Calculated properties

Crystal  Space group  Method  Result  observed
VNiO₃  Cc, No. 9  r2SCAN+U  maximum atomic magnetic moment μ_max 1.65 μ_B; saturation magnetisation μ_0M_s 0.00 T; energy of the lowest non-ferromagnetic order relative to the ferromagnetic state -11 meV per magnetic atom  -
MgCO₃  Pnma, No. 62  PBE  volume per atom 10.0 Å^3/atom  MgCO3 (R-3c): volume = 9.29 Å³/atom (diffraction)
B₃Se₄S  P2₁/c, No. 14  r2SCAN+rVV10  ρ_calc 3.36 g/cm³; E_hull (compound itself excluded from the hull) 42 meV per atom; cohesive energy 4.31 eV/atom  -
K₂Rb₄Cs₃As₃  P-3m1, No. 164  r2SCAN+rVV10  ρ_calc 3.94 g/cm³; E_hull (compound itself excluded from the hull) 2 meV per atom; cohesive energy 1.84 eV/atom  -
AlCu₂BSe₄  I-4, No. 82  r2SCAN  heat of formation -0.46 eV/atom  -
Eu₂IF₃  P6₃/mmc, No. 194  r2SCAN+rVV10  maximum atomic magnetic moment μ_max 6.74 μ_B; saturation magnetisation μ_0M_s 1.40 T; energy of the lowest non-ferromagnetic order relative to the ferromagnetic state 1 meV per magnetic atom  -
FeGe₃O₈  Cmmm, No. 65  r2SCAN+U  ρ_calc 6.04 g/cm³; E_hull (compound itself excluded from the hull) 66 meV per atom  -
Ba₂SbTe  C2/m, No. 12  HSE06  computed band gap 0.49 eV  -
CaCrF4  I41md  PBE  maximum atomic magnetic moment μ_max 3.08 μ_B; saturation magnetisation μ_0M_s 0.51 T; energy of the lowest non-ferromagnetic order relative to the ferromagnetic state 9 meV per magnetic atom  -
VLaSb₃  Pbcm, No. 57  r2SCAN  magnetization M 0.00 μ_B/atom  -
MoVKF₆  P4₂/mmc, No. 131  r2SCAN+U  maximum atomic magnetic moment μ_max 2.27 μ_B; saturation magnetisation μ_0M_s 0.00 T; energy of the lowest non-ferromagnetic order relative to the ferromagnetic state -53 meV per magnetic atom  -
Cd2As3I  C2/c  HSE06  computed minimum direct band gap 1.85 eV  -